PET-OMat-S (machine-learned potential) gives MgIn2Sb in Cm, No. 8 a volume of 27.3 Å³ per atom.
PET-OMat-S (machine-learned potential) predicts that LiBeAs in P4/nmm, No. 129 has a volume of 14.5 Å³ per atom. In the lab, it shows a volume of 14.57 Å³/atom (diffraction).